1. tetragonal SnSi₅C₆ (space group P4̄m2, tetragonal): PET-MAD-S 1.6 (machine-learned potential) Hill shear modulus 154.1 GPa, aggregate Young's modulus Y (VRH) 366.0 GPa, C11 445.0 GPa, C12 21.30 GPa, C13 122.8 GPa, C33 334.7 GPa
2. trigonal Ge₅SnS₅Se (space group P3m1, trigonal), under biaxial strain of -4.5% in the (101̄0) plane, other dimensions fixed: HSE06 calculated band gap 0.00 eV
3. orthorhombic Y₂Sc₂BiSe₃ (space group Cmmm, orthorhombic): PBEsol ΔHf -1.50 eV per atom
4. trigonal Ti₃Re₈Al (space group P3m1, trigonal), fixed Ti₃Mn₈Al cell: r2SCAN density of electronic states g(E) within roughly 0.4 eV on either side of the Fermi level 0.623 states/eV per atom
5. trigonal ordered Zr₀.₂Ti₀.₈Se₂ (space group P3̄m1, trigonal), at 3 gigapascals: LDA density of electronic states g(E) within roughly 0.4 eV on either side of the Fermi level 0.376 states/eV per atom
6. CoCrS₂Br₂, free-standing 2D crystal, uniaxial Δa/a0 = -1%, with a the shortest lattice vector: PBEsol lattice constant a 3.375 Å, unit-cell parameter b 9.017 Å, mean nearest-neighbour (NN) spacing 2.311 Å, z_max − z_min of the atomic positions 5.776 Å, d_min(S–first shell) 2.207 Å, longest S bond length in the first coordination shell 2.395 Å
7. Pd5Ni (space group P-62m): HSEsol volume 14.1 Å³ per atom
8. tetragonal Li₂MnSnSe₄ (space group I4̄, tetragonal), +3% isotropic strain within the (110) plane: HSE12s calculated band gap 2.43 eV [expt.: unstrained Li2MnSnSe4 (orthorhombic): band gap = 2.03 eV]
9. cubic Ba₂WAlO₆ (space group Fm3̄m, cubic): PET-MAD-S 1.6 (machine-learned potential) longitudinal sound speed in the polycrystalline material 6.402 km/s, aggregate shear-wave velocity VS 3.685 km/s, θD from the mean sound velocity 526.4 K
10. orthorhombic Fe₂Pt₇ (space group Fmmm, orthorhombic): r2SCAN ΔHf -0.26 eV per atom
11. C16H15 (space group P-1), at 2 GPa: DD-RSH-CAM calculated lowest direct band-gap energy E_dir 2.373 eV
12. monoclinic Ru₄Ag₂CuNi₅ (space group Cm, monoclinic), ordering with Cm symmetry, 33% of pairs unlike: r2SCAN net spin moment 0.92 μ_B/atom
13. trigonal W₃S₂Se₄ (space group P3m1, trigonal): HLE16 electron band mass 0.53 m0
14. C18H16O4S2 (space group P21/c): r²SCAN+D3(BJ) volume 9.9 Å³ per atom [expt.: volume = 10.39 Å³/atom (293 K, diffraction)]
15. tetragonal MnCo₂Al (space group P4₂/mmc, tetragonal): PET-OMat-S (machine-learned potential) bulk modulus B 191 GPa
16. monoclinic C₁₄H₈S₂ (space group P2₁/c, monoclinic), at 2 gigapascals: HSE06+D3 calculated band gap 3.18 eV